First-principles data

Formula	Space group	System	experiment	Theory	Remark	Mean atomic volume [Å³/atom]
NbAgGa2	P4/mmm, tetragonal	-	-	vdW-DF3-opt1	-	16.0
W4S6TeSe	Cm	-	-	optPBE-vdW	-	20.5
PtNi3Al4	Im-3m, cubic	-	-	r²SCAN	-	12.5
Co3Nb2O8	P-1, triclinic	-	-	HSE	-	11.1
TiWRu4Al2	P4/mmm, tetragonal	-	-	GAM	-	14.0
Mo5Si	Cmmm	-	-	vdW-DF3-opt1	-	14.9
CoCuPd8	Cmmm, orthorhombic	-	-	HSE	-	14.5
Ta3W2Nb	Cmm2	-	-	LDA	-	16.5
V5RuSi2	P-4m2	-	-	HSEsol	-	12.2
TlFeB2O6	R-3, rhombohedral	-	-	GGA-PBEsol	not the ground state	10.2
chalcopyrite CdSiAs2	-	-	-	SOGGA	-	23.5
3R-WS2	-	+1.2% biaxial strain in the (0001) plane	unstrained WS2 (R3m): volume = 17.74 Å³/atom (diffraction)	rev-vdW-DF2	-	18.3
Al3PAs2	I-4m2, tetragonal	-1% biaxial strain in the (001) plane	-	SG4	-	21.7
In6P3SbAs2	C2/m, monoclinic	-	-	GAM	-	24.8
Y4Hg3Zn	P4/mmm	at 8 GPa	-	MACE-MPA-0 (machine-learned potential)	-	22.8
B20 PtAl	P213	-	-	MEAM (force field)	-	14.5